Q: What does HSEsol give for F2MoOTl [#123] (P4/mmm order)?
A: The net magnetic moment is 0.00 μB per atom.

Q: What does r2SCAN give for Ag3Mn [#123]?
A: The net magnetic moment is 0.00 μB per atom.

Task: estimate the HSE06 result for Fe2Pt2PdMn2Ni [C2/m] (remark: doubtful: it relaxed to a cell whose proportions differ from the given one's by over 8%).
Answer: net magnetic moment 2.12 μB per atom

Q: What does r2SCAN+rVV10 give for Mn2NbNiO6 [#1]?
A: The net magnetic moment is 0.10 μB per atom.

Task: estimate the DD-PBE0 result for KCdCrBr6 [P312] (-1% biaxial strain in the (0001) plane).
Answer: net magnetic moment 0.33 μB per atom

Task: estimate the PBEsol result for FeMn2Sn [#123] (on the lattice of Mn2FeGe).
Answer: net magnetic moment 1.38 μB per atom
Experimentally, unstrained FeMn2Sn (alloy, P63/mmc) has a saturation moment per atom of 1.045 μB (5 K, neutron powder diffraction).

Task: estimate the HSE06 result for CoNi [#51] (at 20 GPa).
Answer: net magnetic moment 1.33 μB per atom
Experiment gives Co0.5Ni0.5 (alloy, Fm-3m) at ambient pressure a saturation moment per atom of 1.14 μB.

Q: What does LDA give for Cl6GeMn2 [#12] (spins up-up-down-down)?
A: The net magnetic moment is 0.00 μB per atom.

Task: estimate the WC result for Fe3Mn [#123].
Answer: net magnetic moment 1.77 μB per atom

Q: What does LDA give for Co4ReTi [#216]?
A: The net magnetic moment is 0.39 μB per atom.

Task: estimate the r2SCAN result for OVZr3 [#63] (spins alternating (001) planes).
Answer: net magnetic moment 0.00 μB per atom

Task: estimate the PBEsol+SOC result for Mn3CdGe2 [P6/mmm].
Answer: net magnetic moment 1.14 μB per atom

Task: estimate the LDA result for CoCuIrTi [#216].
Answer: net magnetic moment 0.06 μB per atom

Q: What does HSE06 give for CrF5Mg [#15]?
A: The net magnetic moment is 0.43 μB per atom.

Q: What does DSH give for MgO3V [#63] (-1% biaxial strain in the (010) plane)?
A: The net magnetic moment is 0.20 μB per atom.

Task: estimate the r2SCAN-L result for Co8Fe4GaIn3 [#221].
Answer: net magnetic moment 1.26 μB per atom